With r2SCAN, we obtain for RuPt4NiSi4 (Amm2) a ρ$_{calc}$ of 12.25 g/cc, a mean nearest-neighbour distance of 2.436 Å, a cell parameter a of 7.348 Å, a unit-cell edge length b of 3.191 Å, a unit-cell parameter c of 12.17 Å and an average distance from the Si site to its first coordination shell of 2.489 Å.
Calculations on Ag$_{2}$Au$_{5}$ (R$\bar{3}$m, no. 166) with HSE06 yield a DOS within ~0.2 eV of E$_{F}$ of 0.237 states/eV per atom.
Calculations on Co$_{5}$Ir (P$\bar{6}$2m, no. 189) (+1.2% shear strain between [1-100] and [0001]) with HSE06 (remark: doubtful: the cell isn't fully relaxed) yield a DOS within ~0.2 eV of E$_{F}$ of 0.321 states/eV per atom, a spin polarization around the Fermi energy of -21.58 %, a maximum atom-resolved spin moment of 2.214 μ_B, an energy relative to the unstrained structure of -24.02 meV/atom and a τ of 0.032 GPa.
With rVV10, we obtain for C$_{2}$H$_{6}$N$_{10}$O$_{2}$ (P$\bar{1}$, no. 2) (at 4.5 GPa) a mean atomic volume of 7.8 A^3/atom. Experimentally, C2H6N10O2 (P-1) at ambient pressure has a volume of 8.77 Å³/atom (298 K, diffraction).
With PET-OMat-S+D3(BJ) (machine-learned potential), we obtain for GaIn$_{3}$P$_{4}$ (I$\bar{4}$2m, no. 121) a mean atomic volume of 24.1 A^3/atom.
Calculations on AgAu$_{2}$CuIn$_{2}$ (R3m, no. 160) with r2SCAN yield a ρ$_{calc}$ of 10.46 g/cc, a mean nearest-neighbour distance of 2.709 Å, a cell parameter a of 4.419 Å, a unit-cell parameter c of 22.40 Å and a mean Cu-site bond distance (CN = 7) of 2.876 Å.
Calculations on CH$_{4}$N$_{2}$Se (P$\bar{4}$2$_{1}$m, no. 113) (+2% biaxial strain in the (001) plane) with r²SCAN+D3(BJ) (remark: doubtful: the result may have an error that comes from the set-up or the analysis) yield a m$_{e}$* of 2.09 m_e.
With r2SCAN, we obtain for As$_{2}$BaNbO$_{8}$ (P$\bar{3}$m1, no. 164) a mean atomic volume of 16.1 A^3/atom.
Calculations on BiLuO$_{4}$ (P2$_{1}$/c, no. 14) (-1% uniaxial strain along [001]) with PET-MAD-S 1.6 (machine-learned potential) yield a mean atomic volume of 12.9 A^3/atom.
With PET-OMat-S (machine-learned potential), we obtain for AlCoCu$_{6}$ (P4/mmm, no. 123) a mean atomic volume of 11.9 A^3/atom.
With EAM (force field), we obtain for Zr5Pt3 (P-4m2) an elastic constant C$_{11}$ of 215.2 GPa, an elastic constant C$_{12}$ of 75.37 GPa, an elastic constant C$_{13}$ of 87.51 GPa, an elastic constant C$_{33}$ of 230.8 GPa and an elastic constant C$_{44}$ of 7.26 GPa.
Calculations on L12 Cu$_{3}$Pt (-3% uniaxial strain along [110]) with HSE06 yield a mean atomic volume of 12.7 A^3/atom.
With vdW-DF-cx, we obtain for In5BP2As4 (P4mm) (remark: doubtful) a DOS within ~0.4 eV of E$_{F}$ of 0.400 states/eV per atom.
Calculations on Cr$_{2}$FePt$_{9}$ (P4/mmm, no. 123) with r2SCAN yield a DOS within ~0.4 eV of E$_{F}$ of 0.912 states/eV per atom, a spin polarization around the Fermi energy of 37.41 %, a G$_{H}$ of 96.50 GPa, a Young's modulus E in the Hill approximation of 255.8 GPa, an elastic constant C$_{11}$ of 343.8 GPa and an elastic constant C$_{12}$ of 193.7 GPa.
Calculations on Ni$_{7}$Rh (Fm$\bar{3}$m, no. 225) with GAM yield a mean atomic volume of 11.6 A^3/atom.
With PBEsol, we obtain for Hf$_{5}$Mg (P$\bar{6}$2m, no. 189) an E$_{f}$ of 0.07 eV per atom.
With PBEsol, we obtain for NiAs-type chromous sulfide (on the lattice of TiS) a DOS within ~0.2 eV of E$_{F}$ of 0.935 states/eV per atom, a mean carrier speed at the Fermi energy of 2.703 10⁵ m/s, a spin polarization around the Fermi energy of 8.10 %, an elastic constant C$_{11}$ of 47.11 GPa, an elastic constant C$_{12}$ of -66.31 GPa and an elastic constant C$_{13}$ of 37.20 GPa.
Calculations on CdI2-type silicon(IV) sulfide (P$\bar{3}$m1, no. 164) with r²SCAN+D3(BJ) yield a calculated E$_{g}$^dir of 2.347 eV.
Calculations on Co$_{3}$Ge$_{3}$NiSiTi$_{2}$ (P1, no. 1) (-2% uniaxial strain along [100]) with HSE06 yield a calculated electronic band gap of 0.00 eV.
Calculations on RuSi (ruthenium monosilicide) (P6$_{3}$/mmc, no. 194) with GW (G₀W₀@PBEsol) yield a DOS within ~0.2 eV of E$_{F}$ of 0.522 states/eV per atom.
Calculations on Cd$_{2}$Mg$_{2}$Se$_{3}$Te (P1, no. 1) with HSE06 yield a calculated electronic band gap of 2.33 eV.
With HSE06, we obtain for F$_{6}$Rb$_{3}$Sb (R3, no. 146) a mean atomic volume of 21.5 A^3/atom.
Calculations on Lu$_{2}$N (P6$_{3}$mc, no. 186) with rSCAN yield a DOS within ~0.2 eV of E$_{F}$ of 0.632 states/eV per atom.
With r2SCAN, we obtain for BaCu$_{4}$Se$_{3}$ (Cmcm, no. 63) (+3% biaxial strain in the (100) plane) a cell parameter a of 4.026 Å, a unit-cell edge length b of 15.53 Å, a unit-cell parameter c of 10.65 Å, a ρ$_{calc}$ of 6.266 g/cc, a mean nearest-neighbour distance of 2.536 Å and a shortest center-to-vertex distance in the Cu coordination polyhedron of 2.387 Å.